K2Mo4O13 (P-1): calculated and measured properties

### Volume
| source | value | notes |
|---|---|---|
| r²SCAN | 14.97 Å³/atom | calculated |
| r2SCAN+rVV10 | 14.43 Å³/atom | calculated |
| lab | 14.75 Å³/atom | diffraction |